Simulation summary

tetragonal Cd2SiGeN4 (space group #82) by PBEsol+D3(BJ) -> volume per atom 12.1 Å3/atom
rhombohedral titanium disulfide (space group #160) by r²SCAN+rVV10 -> volume per atom 19.4 Å3/atom [measured: TiS2 (C2/m): volume 39.12 Å³/atom (diffraction)]
tetragonal SnHgCuAuS4 (space group #82) by PBE0 -> volume per atom 22.8 Å3/atom
SiH3Cl (space group Cmc21), at 4 GPa by MACE-MPA-0+D3(BJ) (machine-learned potential) -> volume per atom 13.0 Å3/atom
CaPd2Zn2 (space group I4/mmm) by DFT (PBEsol) -> volume per atom 18.3 Å3/atom
monoclinic GaCoMn4 (space group #12) by DFT (PBEsol) (remark: doubtful) -> volume per atom 11.1 Å3/atom
orthorhombic Ni8V3Nb (space group #71), (001) biaxial strain, ε = +0.5% by DFT (PBEsol) -> volume per atom 11.7 Å3/atom
tetragonal ordered MnAl0.5In0.5 (space group #123) by HSE06 hybrid DFT -> volume per atom 18.2 Å3/atom
hcp Cd (space group P63/mmc) by PET-OMat-S (machine-learned potential) (remark: doubtful: it relaxed to a cell whose proportions differ from the given one's by over 8%) -> volume per atom 22.7 Å3/atom [measured: volume 21.59 Å³/atom (diffraction)]
rhombohedral ZnBeTe2 (space group #160), (0001) biaxial strain, ε = +3% by PET-OMAD-S (machine-learned potential) -> volume per atom 26.2 Å3/atom
monoclinic ordered Zn0.5Cd0.5P2 (space group #7) by DFT (PBEsol) -> volume per atom 21.0 Å3/atom
rhombohedral Al4CoRu2 (space group #166), uniaxial [11-20] strain of +1% by DFT (PBEsol) -> volume per atom 14.1 Å3/atom
HfGaGe (space group Imma) by SG4 (remark: doubtful: it relaxed to a cell whose proportions differ from the given one's by over 8%) -> volume per atom 17.1 Å3/atom
CaHgNi4 (space group F-43m) by HSE06 hybrid DFT (remark: doubtful: the cells may be in different spin or electronic states, so their differences needn't come from the stated change) -> volume per atom 14.6 Å3/atom
monoclinic Ir2SbAsTe2 (space group #6) by rev-vdW-DF2 -> volume per atom 22.8 Å3/atom
tetragonal In2AgSbTe2 (space group #119) by DFT (PBEsol) -> volume per atom 33.6 Å3/atom